Computed values

DFT-r2SCAN gives Y<sub>2</sub>SbO<sub>2</sub> (I4/mmm, #139) a theoretical VBM–CBM gap of 0.00 eV.
QSGW predicts that delafossite YCuO2 (R-3m) (-2.4% biaxial strain in the (10-10) plane) has a theoretical VBM–CBM gap of 5.07 eV. In the lab, unstrained YCuO2 (phase not stated) shows an optical gap of 3.5 eV.
ωB97X gives InAl<sub>3</sub>PAs<sub>3</sub> (P3m1, #156) a theoretical VBM–CBM gap of 6.01 eV.
DFT-HSE06 predicts that Hf<sub>3</sub>Zr<sub>2</sub>MnGaSb<sub>2</sub> (Amm2, #38) (moments aligned ferromagnetically) has a theoretical VBM–CBM gap of 0.00 eV.
DFT-r2SCAN gives AuInGeS4 (I-4) a theoretical VBM–CBM gap of 1.39 eV.
DFT-r2SCAN gives MnPd (P4/mmm, #123) (under biaxial strain of +3% in the (001) plane) (remark: not the ground state; doubtful: it relaxed to a cell whose proportions differ from the given one's by over 8%) a theoretical VBM–CBM gap of 0.00 eV.
mBJ gives SrBaO<sub>4</sub> (C2, #5) (lattice fixed to that of SrCaO<sub>4</sub>) a theoretical VBM–CBM gap of 4.95 eV.
PBEsol+SOC gives Zr2Ta3NbN2 (P4mm) (-1.6% biaxial strain in the (001) plane) a theoretical VBM–CBM gap of 0.00 eV.
DFT-HSE06 gives zinc-blende BeS (under biaxial strain of -2% in the (001) plane) a theoretical VBM–CBM gap of 3.85 eV. In the lab, unstrained BeS (F-43m) shows a band gap of 5.5 eV.
HSE12 gives Ba2CaSb2 (P-3m1) (on the lattice of Ba2SrSb2) a theoretical VBM–CBM gap of 0.96 eV.
DFT-r2SCAN predicts that La<sub>4</sub>CuO<sub>7</sub> (C2/m, #12) (at a pressure of 10 GPa) has a theoretical VBM–CBM gap of 0.00 eV.
PBEsol+DMFT gives MgCu<sub>2</sub>O<sub>3</sub> (Pmmn, #59) a theoretical VBM–CBM gap of 2.66 eV. Experiment gives it a band gap of 1.0 eV.
HSE06+D3(BJ) predicts that GaBNSb (Cmm2, #35) has a theoretical VBM–CBM gap of 0.00 eV.
LDA (VWN) predicts that Cu<sub>6</sub>SiGe (Pmm2, #25) ([100] axis strained uniaxially by -2%) has a theoretical VBM–CBM gap of 0.00 eV.
HSE06+D3 gives C<sub>3</sub>H<sub>3</sub>N<sub>7</sub>S<sub>3</sub> (P-1, #2) (at a pressure of 3 GPa) a theoretical VBM–CBM gap of 1.34 eV.
evGW0@r2SCAN predicts that C<sub>2</sub>H<sub>4</sub>N<sub>2</sub>Se<sub>2</sub> (P2<sub>1</sub>/c, #14) has a theoretical VBM–CBM gap of 3.91 eV.
HISS gives LuPd<sub>3</sub>B (Pm-3m, #221) a theoretical VBM–CBM gap of 0.00 eV.
DFT-HSE06 gives SrAu<sub>3</sub>Ge (P4/nmm, #129) a theoretical VBM–CBM gap of 0.00 eV.
HSE06@PBE gives anti-CdCl2-type Cs<sub>2</sub>O a theoretical VBM–CBM gap of 2.28 eV. In the lab, Cs2O (R-3m) shows a band gap of 2.0 eV (approximate).
DFT-PBEsol gives Hf<sub>3</sub>Zr<sub>2</sub>N<sub>4</sub> (C2/m, #12) a theoretical VBM–CBM gap of 0.00 eV.
DD-r2SCANH gives cyclohexaselenium (Se) (at a pressure of 3 GPa) a theoretical VBM–CBM gap of 1.76 eV. In experiments on Se (rhombohedral (Se6 rings), R-3) at ambient pressure, the band gap is 1.9 eV.
GW (G₀W₀@r2SCAN) predicts that SnPbGe4Si10 (Amm2) (+1.5% biaxial strain in the (010) plane) has a theoretical VBM–CBM gap of 0.77 eV.
DFT-PBEsol predicts that PdAs2O6 (P-31m) (+1% biaxial strain in the (10-10) plane) has a theoretical VBM–CBM gap of 0.00 eV.
evGW0@r2SCAN predicts that Tl<sub>2</sub>MnSnTe<sub>4</sub> (I-42m, #121) (under biaxial strain of -1% in the (001) plane) has a theoretical VBM–CBM gap of 1.04 eV.